Task: estimate the GFN1-xTB (tight binding) result for ordered InP0.25As0.75 in R3m, no. 160 (at p = 2 GPa).
Answer: average volume per atom 26.8 Å3/atom

When unstrained WO3 (P4/nmm) is measured, the volume is 13.83 Å³/atom (diffraction).
Task: estimate the MACE-MPA-0 (machine-learned potential) result for tetragonal WO3 in P4/nmm, no. 129 ((110) biaxial strain, ε = -1.5%).
Answer: average volume per atom 14.1 Å3/atom

When CaSi (Cmcm) is measured, the volume is 24.22 Å³/atom (diffraction).
Task: estimate the MACE-MPA-0 (machine-learned potential) result for CaSi in F-43m.
Answer: average volume per atom 45.1 Å3/atom

Q: What does DFT (PBEsol) give for As1 Br1 In1 Tl1 in Fmmm, no. 69 ((100) biaxial strain, ε = +1%)?
A: The average volume per atom is 28.2 Å3/atom.

Measurements on unstrained Br1 Nd1 O1 (P4/nmm) find a volume of 20.49 Å³/atom (diffraction).
Q: What does MACE-MPA-0 (machine-learned potential) give for Br1 Nd1 O1 in Cmme, no. 67 (under uniaxial strain of -0.75% in the [100] direction)?
A: The average volume per atom is 20.7 Å3/atom.

Task: estimate the DFT (PBEsol) result for CdGeNSb in P3m1.
Answer: average volume per atom 22.3 Å3/atom

Task: estimate the PET-MAD-S 1.6 (machine-learned potential) result for Cu1 Mg1 Zn1 in Imma, no. 74 ((001) biaxial strain, ε = -0.8%).
Answer: average volume per atom 14.6 Å3/atom

Q: What does DFT (PBE) give for Al1 N3 Sc2 in C2/m, no. 12 (C2/m ordered phase, 50% dissimilar pairs)?
A: The average volume per atom is 10.6 Å3/atom.

Q: What does PET-OMat-S (machine-learned potential) give for C1 N2 Nb2 Ta1 in Imm2, no. 44 ((010) biaxial strain, ε = +1%)?
A: The average volume per atom is 11.4 Å3/atom.

Task: estimate the r2SCAN+rVV10 result for Co1 Fe2 Pt1 in Immm, no. 71.
Answer: average volume per atom 12.6 Å3/atom

Task: estimate the GFN1-xTB (tight binding) result for ordered W0.5Mo0.5SSe in P-6m2, no. 187 ((0001) biaxial strain, ε = -3%).
Answer: average volume per atom 17.3 Å3/atom

Experimentally, unstrained MoS2 (R3m) has a volume of 17.73 Å³/atom (diffraction).
Task: estimate the GFN1-xTB (tight binding) result for 3R-MoS2 (under uniaxial strain of +2.4% in the [11-20] direction) (remark: doubtful: it relaxed to a cell whose proportions differ from the given one's by over 8%).
Answer: average volume per atom 18.0 Å3/atom

Task: estimate the DFT (PBE) result for CuPt-ordered Ga0.5Al0.5As (under uniaxial strain of -3% in the [0001] direction).
Answer: average volume per atom 23.4 Å3/atom

Task: estimate the DFT (PBEsol) result for TaNiSi in F-43m.
Answer: average volume per atom 14.7 Å3/atom

Q: What does DFT (PBEsol) give for FePtNi in P3m1 (-0.8% biaxial strain in the (11-20) plane)?
A: The average volume per atom is 12.5 Å3/atom.

Task: estimate the AM05 result for S4 Sn1 V1 in Cmmm, no. 65 (at p = 1.5 GPa).
Answer: average volume per atom 20.3 Å3/atom

Q: What does DFT (PBEsol) give for ordered Cd0.5Zn0.5Ga2O4 in F-43m, no. 216?
A: The average volume per atom is 11.0 Å3/atom.

Q: What does DFT (LDA) give for Ga1 Ge2 Si1 in P1, no. 1 (P1 ordered phase, 50% dissimilar pairs)?
A: The average volume per atom is 17.1 Å3/atom.

Measurements on Al1 La1 O3 (Pm-3m) find a volume of 11.08 Å³/atom (diffraction).
Q: What does DFT (PBEsol) give for Al1 La1 O3 in R3m, no. 160?
A: The average volume per atom is 13.4 Å3/atom.

Task: estimate the PBE+D3(BJ) result for O3 Sn2 Zn1 in P4/nmm, no. 129 (at p = 1 GPa).
Answer: average volume per atom 16.7 Å3/atom

Q: What does MACE-MPA-0+D3(BJ) (machine-learned potential) give for Ba3 O9 Ti2 Zr1 in Cmmm, no. 65 (under uniaxial strain of -1.5% in the [100] direction)?
A: The average volume per atom is 13.5 Å3/atom.

Q: What does DFT (PBE) give for ordered Sn0.125Si0.375Ge0.5 in R3m, no. 160 ((0001) biaxial strain, ε = -0.75%)?
A: The average volume per atom is 23.5 Å3/atom.

Q: What does MACE-MPA-0 (machine-learned potential) give for Au1 Bi2 Pt1 Sn6 in C2, no. 5?
A: The average volume per atom is 26.6 Å3/atom.

Measurements on unstrained GaAs (F-43m) find a volume of 22.59 Å³/atom (diffraction).
Q: What does MACE-MPA-0 (machine-learned potential) give for wurtzite GaAs in P63mc (+1.5% biaxial strain in the (0001) plane)?
A: The average volume per atom is 24.3 Å3/atom.

Q: What does DFT (PBE) give for C1 Sn1 in R3m, no. 160?
A: The average volume per atom is 16.4 Å3/atom.

Task: estimate the PET-OMat-S (machine-learned potential) result for Al10 Ni1 W1 in P312, no. 149.
Answer: average volume per atom 15.3 Å3/atom

Q: What does SevenNet-0 (machine-learned potential) give for Sr2TiBiO6 in P4/mmm?
A: The average volume per atom is 14.5 Å3/atom.

Task: estimate the DFT (PBEsol) result for As1 Ba1 Y1 in I4/mmm, no. 139.
Answer: average volume per atom 27.3 Å3/atom

Task: estimate the CHGNet 0.3.0 (machine-learned potential) result for NiVAs2 in Pmn21 (+0.8% uniaxial strain along [100]) (remark: doubtful: it relaxed to a cell whose proportions differ from the given one's by over 8%).
Answer: average volume per atom 15.1 Å3/atom

Task: estimate the CHGNet 0.3.0 (machine-learned potential) result for InAl3N4 in P3m1.
Answer: average volume per atom 11.9 Å3/atom

Task: estimate the DFT (r2SCAN) result for rock-salt HfC.
Answer: average volume per atom 12.4 Å3/atom

Task: estimate the DFT (PBEsol) result for Al2 Ba1 O6 Zr1 in P4/mmm, no. 123.
Answer: average volume per atom 10.4 Å3/atom